DFT results

According to HSEsol, LaMg3Sb3 (Pnma) has a formation enthalpy of -0.76 eV per atom.
According to DFT-r2SCAN, the hexagonal Cs$_{2}$ZnPb (11-28) surface (P6$_{3}$/mmc, #194) (remark: perhaps lowered by a distortion) has a surface energy σ of 0.16 J m⁻².
According to DFT-r2SCAN, monoclinic BaSr$_{3}$Sc$_{2}$Ga$_{2}$O$_{10}$ (P2$_{1}$, #4) has a computed bandgap of 3.48 eV.
According to DFT-r2SCAN, orthorhombic Fe$_{6}$GeTe$_{4}$Se$_{4}$ (C222, #21) has a maximum magnetic moment on an individual atom of 3.10 μ_B, a saturation magnetization of 0.00 T and a ferromagnetic stabilization energy relative to the lowest competing magnetic order of -300.8 meV per magnetic atom.
At the r²SCAN+rVV10 level, As2KPZn4 (R-3m, No. 166) shows a density ρ of 4.82 g/cm3, an energy relative to competing phases of 30 meV atom⁻¹ and an E$_{coh}$ of 2.53 eV per atom.
According to DFT-PBEsol, hexagonal Hf$_{3}$TiB$_{4}$N$_{2}$ (P-6m2, #187) has a net magnetization of 0.00 μB/atom.
According to DFT-HSE06, w-InN has a N$_{v}$*K* (electrons, HSE06) of 0.9, a m$_{e}$* (HSE06, lightest direction) of 0.07 mₑ, a HSE06 electron effective mass along the heaviest direction of 0.08 mₑ, an assured N$_{v}$*K* for electrons (HSE06) of 0.9, an assured electron density-of-states effective mass (HSE06) of 0.07 mₑ and a minimum vertical separation between the two lowest conduction bands near the CBM (HSE06, up to 5 eV) of 3.16 eV.
At the DFT-r2SCAN level, Ru2Si (Pnma) shows a mean atomic volume of 13.0 Å³ per atom.
According to DFT-r2SCAN, tetragonal LuIrSi$_{3}$ (I4mm, #107) has a mean atomic volume of 16.6 Å³ per atom.
According to r²SCAN+U, NiGeO3 (R-3) has a K$_{0}$ of 216 GPa.
At the DFT-r2SCAN level, hexagonal Mg$_{2}$Ge$_{3}$O$_{8}$ (P6$_{3}$mc, #186) shows a density ρ of 4.91 g/cm3, an energy relative to competing phases of 55 meV atom⁻¹ and an E$_{coh}$ of 5.08 eV per atom.
At the optB86b-vdW level, tetragonal MgTe (P4/nmm, #129) shows a mean atomic volume of 30.8 Å³ per atom. In the lab, MgTe (P63mc) shows a volume of 32.42 Å³/atom (diffraction).
According to Boltzmann equation in PET-OMAD, on a structure that the potential relaxed and DFT didn't, orthorhombic Be$_{2}$GaGeON$_{3}$ (Pmn2$_{1}$, #31) (temperature: 300, grain: 20) has a κ$_{l}$,avg (grain size 20 nm, 300 K, MLIP-BTE) of 4.13 W/m·K.
According to DFT-r2SCAN, orthorhombic Ca$_{3}$Sc$_{4}$O$_{8}$ (Cmcm, #63) has a K$_{0}$ of 148 GPa.
At the DFT-r2SCAN level, orthorhombic CaYAlSi$_{2}$ (Pnma, #62) shows an electrical resistivity of a square nanowire 8 nm wide at 300 K (r2SCAN) of 53.1 micro-ohm cm.
At the DFT-r2SCAN level, monoclinic Si$_{18}$BC$_{16}$N (Pm, #6) shows a net magnetization of 0.00 μB/atom.
According to DFT-r2SCAN, scheelite-type LuVO$_{4}$ has a formation enthalpy of -3.23 eV per atom.
According to G0W0 from r²SCAN, hexagonal HfTaB$_{4}$ (P6/mmm, #191) has an excited-electron lifetime at 2 eV from one-shot GW of 13.7 fs, an electron inelastic mean free path λ at 2 eV in the G0W0 approximation of 10.8 nm, an electron inelastic mean free path λ at 5 eV in the G0W0 approximation of 2.4 nm, a quasihole lifetime at 2 eV from one-shot GW of 20.7 fs and a G0W0 hole inelastic mean free path at 2 eV of 18.2 nm.
At the r²SCAN+D4 level, YHf (P4/nmm) shows a net magnetization of 0.00 μB/atom.
At the DFT-r2SCAN level, monoclinic YRhB$_{2}$O$_{6}$ (C2/c, #15) shows a K$_{0}$ of 219 GPa.
At the rev-vdW-DF2 level, rhombohedral GaSb(BO$_{3}$)$_{2}$ (R-3, #148) shows a net magnetization of 0.00 μB/atom.
According to DFT-r2SCAN, Mn8InSn3S16 (Pmmm) has a density ρ of 4.23 g/cm3, an energy relative to competing phases of 37 meV atom⁻¹, an E$_{coh}$ of 3.88 eV per atom and a density of states at the Fermi level of 0.09 per eV per atom.
According to DFT-r2SCAN, triclinic Cr$_{2}$SiO$_{5}$ (P-1, #2) (temperature: 600) has a Γ$_{4ph}$/Γ$_{total}$ of heat-carrying phonons at 600 K (r2SCAN, BTE) of 3.8 % and a κ-weighted median phonon MFP (r2SCAN, BTE, 600 K) of 63.0 nm.
At the DFT-r2SCAN level, tetragonal Ti$_{5}$Si$_{3}$ (I4/mcm, #140) shows a net magnetization of 0.00 μB/atom.
According to r²SCAN+rVV10, Bi8W7S14 (P3) has a density ρ of 7.84 g/cm3, an energy relative to competing phases of 46 meV atom⁻¹ and an E$_{coh}$ of 4.83 eV per atom.
According to DFT-HSE06, tetragonal Mg$_{2}$HgCdS$_{4}$ (I-42m, #121) (temperature: 300) has a lattice contribution to the thermal conductivity at 300 K, maximum over all directions (Boltzmann transport, HSE06) of 5.97 W/m·K, an isotopically pure mean κ$_{L}$ at 300 K (HSE06, BTE) of 5.07 W/m·K, a proportion of heat-carrying phonon scattering due to 4-phonon interactions at 300 K (Peierls-Boltzmann equation, HSE06 hybrid functional) of 17.8 %, a Λ$_{50}$ at 300 K (phonon BTE, HSE06) of 24.5 nm, an aa component of the lattice thermal conductivity tensor at 300 K (phonon Boltzmann equation, DFT-HSE06) of 5.97 W/m·K and a κ$_{L}$ along b at 300 K (BTE, HSE06) of 5.97 W/m·K.
At the HSEsol level, CoMnSe2 (I-42d) shows a mean atomic volume of 23.2 Å³ per atom.
According to DFT-r2SCAN, the (10-1) surface of CaLuTaN3 (C2/m) has a work function φ of 1.79 eV.
According to Boltzmann equation in PET-MAD, on a structure that the potential relaxed and DFT didn't, tetragonal MgZnS$_{2}$ (P-4m2, #115) (temperature: 300) has a Tr(κ$_{L}$)/3 at 300 K (BTE, ML interatomic potential) of 21.01 W/m·K, a phonon thermal conductivity in the direction of highest conductivity at 300 K from Boltzmann transport calculations with an ML potential of 23.12 W/m·K, a κ$_{L}$ along the lowest-κ direction at 300 K (MLIP, BTE) of 16.80 W/m·K, a ratio of maximum to minimum directional lattice thermal conductivity at 300 K from the Boltzmann transport equation with a machine learning interatomic potential of 1.38, a mean lattice contribution to the thermal conductivity at 300 K with all elements monoisotopic (Boltzmann equation, machine-learnt potential) of 22.26 W/m·K and an average phonon linewidth as a percentage of frequency at 300 K from a BTE calculation with a machine learning potential (MLP) of 0.82 %.
According to HSE06+D3, rhombohedral NaSnAs (R3m, #160) has a formation enthalpy of -0.35 eV per atom.
According to DFT-r2SCAN, monoclinic Ca$_{2}$CrRe$_{2}$O$_{12}$ (C2/c, #15) has a mean atomic volume of 13.9 Å³ per atom.
At the DFT-r2SCAN level, HfNb5 (P-3m1) shows a logarithmic moment ω$_{log}$ of the Eliashberg spectral function at the r2SCAN level of 11.5 meV, an intrinsic London penetration depth calculated with r²SCAN of 61 nm, an intrinsic coherence length ξ$_{0}$ from r²SCAN of 7 nm, a r2SCAN superconducting gap anisotropy on the Fermi surface of 17 % and a λ⟨ω²⟩ (r2SCAN) of 372 meV².